Calculated properties

In experiments on BaF2 (Fm-3m), the formation enthalpy is -288.9 kcal/mol (298 K).
Q: What does vdW-DF2 give for fluorite-type BaF$_{2}$?
A: The ΔE$_{f}$ is -4.22 eV atom⁻¹.

Measurements on Cu2O(SO4) (C2/m) find a formation enthalpy of -223.8 kcal/mol (single crystal, 298 K).
Q: What does revPBE give for Cu2O(SO4) in C2/m?
A: The ΔE$_{f}$ is -0.77 eV atom⁻¹.

Q: What does RPBE give for barium manganese fluoride (BaMnF$_{4}$) in Cmc2$_{1}$, #36?
A: The ΔE$_{f}$ is -3.07 eV atom⁻¹.

In the lab, Mn5Si3 (P63/mcm) shows a formation enthalpy of -200.9 kJ/mol (298 K).
Q: What does HSE06 give for D8₈ Mn$_{5}$Si$_{3}$?
A: The ΔE$_{f}$ is -0.12 eV atom⁻¹.

In experiments on NbN (phase not stated), the formation enthalpy is -59 kcal/mol (298 K).
Task: estimate the PBE0 result for delta-NbN.
Answer: ΔE$_{f}$ -1.02 eV atom⁻¹

Experimentally, Ag2GeS3 (Cmc21) has a formation enthalpy of -198 kJ/mol (298 K, EMF).
Task: estimate the B3LYP result for Ag$_{2}$GeS$_{3}$ in Cmc2$_{1}$, #36.
Answer: ΔE$_{f}$ -0.33 eV atom⁻¹

Task: estimate the LAK result for cubic Laves phase Zn$_{2}$Hf.
Answer: ΔE$_{f}$ -0.28 eV atom⁻¹

Task: estimate the BEEF-vdW result for MgCs$_{2}$Ge$_{3}$Se$_{8}$ in P2$_{1}$2$_{1}$2$_{1}$, #19.
Answer: ΔE$_{f}$ -0.75 eV atom⁻¹

Q: What does MS2 give for barium silver tin sulfide (BaAg$_{2}$SnS$_{4}$) in I222, #23?
A: The ΔE$_{f}$ is -0.81 eV atom⁻¹.

Q: What does r2SCAN give for AgPd(IO3)3 in P-1?
A: The ΔE$_{f}$ is -0.34 eV atom⁻¹.

Q: What does r2SCAN+D3 give for hexagonal Mn3Ge in P63/mmc?
A: The ΔE$_{f}$ is -0.15 eV atom⁻¹.

Experimentally, CoGa3 (P42/mnm) has a formation enthalpy of -117.6 kJ/mol, or -0.3047 eV/atom (powder, 298 K, direct synthesis calorimetry).
Q: What does r2SCAN give for CoGa3 in P42/mnm?
A: The ΔE$_{f}$ is -0.18 eV atom⁻¹.